Computed values

HISS predicts that an isolated sheet of HfSSe (C2/m, monoclinic) (5 layers thick) has a calculated lowest direct bandgap of 1.843 eV and a hole effective mass mh* harmonically averaged over directions of 0.224 m_0.

HISS+SOC predicts that an isolated sheet of HfIn₂Se₃ (P2₁/m, monoclinic) (2 layers thick) has a calculated lowest direct bandgap of 1.022 eV.

MS-PBEl predicts that the (100) surface of CaMgGe (Pnma) (11.1 Å film) has a calculated lowest direct bandgap of 0.251 eV.

Measurements on InAs0.5Sb0.5 (alloy, zinc blende, F-43m) find a band gap of 0.11 eV (film, 5 K, magneto-infrared transmission). TM gives a (110) slab of ordered InAs₀.₅Sb₀.₅ (Pmc2₁, orthorhombic) (11.6 Å thick film) a calculated lowest direct bandgap of 0.715 eV.